Calculated properties

| Formula | Space group | Case | Theory | Remark | Calculated Eg [eV] | expt. |
|---|---|---|---|---|---|---|
| YInGaAlN4 | No. 6 | - | hybrid DFT (HSE06) | - | 2.31 | - |
| TaNb2Co2Mo | No. 65 | - | DFT-PBEsol | - | 0.00 | - |
| Y3InN | No. 221 | - | rMS-RPBEl | - | 0.00 | - |
| TaCo | No. 63 | - | hybrid DFT (HSE06) | - | 0.00 | - |
| NiCo2Sn2 | No. 187 | - | HSE12 | not the ground state | 0.00 | - |
| K4H2ClBr | No. 10 | at 6 GPa | MN15 | - | 6.42 | - |
| Pd4InGaAl4 | No. 12 | - | hybrid DFT (HSE06) | - | 0.00 | - |
| Ti5TaAl2C4 | No. 164 | - | hybrid DFT (HSE06) | - | 0.00 | - |
| chalcopyrite silver aluminum selenide | - | at 1 GPa | DFT (r2SCAN) | - | 1.84 | AgAlSe2 (I-42d) at ambient pressure: band gap = 2.5 eV |
| B7N2P4As | No. 160 | - | DFT (r2SCAN) | - | 0.72 | - |
| K3AgCl4 | No. 65 | - | DD-PBE0 | - | 6.57 | - |
| Al4Si4AsP3 | No. 8 | - | hybrid DFT (HSE06) | - | 1.69 | - |